Calculated properties

[rSCAN] Sc2Ti2O7 (Fd-3m) (remark: doubtful: it includes the strain energy of another functional's geometry): E_f = -3.5 eV atom⁻¹
[DFT-r2SCAN] PtPdNi2 (R-3m), FM state: E_f = 0.1 eV atom⁻¹
[DFT-r2SCAN] CaSnC2O6 (R-3): E_f = -1.9 eV atom⁻¹
[PET-MAD-S 1.6 (machine-learned potential)] Cu2LaYS4 (I-4m2): E_f = -1.4 eV atom⁻¹
[DFT-HSE06] Ru3In2B2 (Cmmm): E_f = -0.1 eV atom⁻¹
[DFT-r2SCAN] Sc2SiO (R-3m): E_f = -1.8 eV atom⁻¹
[SevenNet-0 (machine-learned potential)] FeNiGa2 (P4/mmm): E_f = -0.3 eV atom⁻¹
[DFT-r2SCAN] PtNi7Ge4 (P-3m1): E_f = -0.2 eV atom⁻¹
[SCAN+rVV10] Cu2ZnGeTe4 (Ama2) (remark: doubtful: it includes the strain energy of another functional's geometry): E_f = -0.1 eV atom⁻¹
[PET-MAD-S 1.6+D3(BJ) (machine-learned potential)] As4Se2S3 (C2/c): E_f = -0.1 eV atom⁻¹
[SevenNet-l3i5 (machine-learned potential)] PtAl (R-3m) (remark: doubtful: it includes the strain energy of another functional's geometry): E_f = -0.8 eV atom⁻¹ [measured: PtAl (P213): formation enthalpy -199.9 kJ/mol (quoted from the de Boer and Pretorius compilations)]
[DFT (LDA)] PbClI (Pnma) (remark: doubtful: it includes the strain energy of another functional's geometry): E_f = -1.1 eV atom⁻¹
[DFT-PBEsol] Ba6Au3Sb2As (C2/m), C2/m order: E_f = -0.9 eV atom⁻¹
[DFT-HSE06] Hf5Zn3 (P4/mmm) (remark: doubtful: it includes the strain energy of another functional's geometry): E_f = -0.2 eV atom⁻¹
[DFT (LDA)] PtPd3Ga4 (R3) (remark: doubtful: it includes the strain energy of another functional's geometry): E_f = -0.7 eV atom⁻¹
[DFT-r2SCAN] scandium orthoniobate (ScNbO4) (I41/a): E_f = -3.4 eV atom⁻¹
[WC] SrCaMgH6 (P3m1): E_f = -0.6 eV atom⁻¹
[r2SCAN+rVV10] Hf2MoSe2Te4 (P3m1): E_f = -0.6 eV atom⁻¹
[DFT (LDA)] Hg3Sn2Se5 (I4/mmm) (remark: doubtful: it includes the strain energy of another functional's geometry): E_f = -0.3 eV atom⁻¹
[DFT-PBEsol] KNa4I5 (Immm): E_f = -1.5 eV atom⁻¹
[DFT-PBEsol] Ti6C3N (C2): E_f = -1.1 eV atom⁻¹
[vdW-DF-cx] MgHf3N4 (Pm-3m): E_f = -2.0 eV atom⁻¹
[DFT-PBEsol] Cr2Cu5Ni (I4/mmm): E_f = 0.3 eV atom⁻¹
[MACE-MPA-0 (machine-learned potential)] La2CoIr3B4C2 (P42/mcm): E_f = -0.6 eV atom⁻¹